DFT results

Compound  Symmetry  measured  Method  Remark  Theoretical electronic band gap [eV]
Rb3Te2S  P-62m  -  HSE06  -  1.18
Mg₉Bi₁₀  R3m  -  r²SCAN+rVV10  -  0.00
Cs₂CuAuBr₆  P4₂/mnm  -  HSE06  -  0.95
L12 Mg₃Sn  -  -  r2SCAN  -  0.00
KAlTe2  I-42d  -  HSE06  -  3.04
GeC₄F₃  P2  -  HSE06  -  0.00
Lu3O4Cl  R-3m  -  HSE06  -  5.14
CuTaS₃  Pnma  optical gap = 1.0 eV (roughly, at an unstated temperature, by diffuse reflectance, on a powder)  HSE06  -  1.06
Cs₂SiN₂  C2/m  -  r²SCAN+rVV10  -  1.30
Lu₂Mo₃O₁₂  I4₁/a  -  r2SCAN  -  3.10
Tl5SmTe4  P-1  -  r²SCAN+rVV10  4f levels left out  0.83
Hg₉O₆Br₂  P1̄  -  HSE06  -  2.07
RaBaPbTeO₆  R3  -  HSE06  -  4.82
ClF  Cm  -  HSE06  -  3.61
BiCdO₂I  Cmcm  BiCdO2I (alloy, I4/mmm): band gap = 2.52 eV (nanostructure, optical absorption edge)  HSE06  -  2.42
TlVO₂F₂  P2₁/m  -  HSE06  -  2.69
BaSi2O2N2  Pbcn  BaSi2O2N2 (phase not stated): band gap = 6.6 eV  HSE06  -  4.47
M-YTaO₄  -  band gap = 5.0 eV (transmittance)  r²SCANh  -  5.55
FeSeO₄  Cmcm  -  r²SCAN+U  -  1.98
ordered W₀.₅Mo₀.₅O₃  P1  -  r2SCAN  -  2.55
SrZr(BO3)2  R-3  -  HSE06  -  6.52
ZrNI  P4/nmm  -  r²SCAN+D3  -  2.13
perovskite LaLuO₃  -  optical gap = 5.6 eV (perovskite)  r²SCANh  -  5.91
Sr₃Tc₂O₇  I4/mmm  -  r²SCAN+rVV10  -  1.59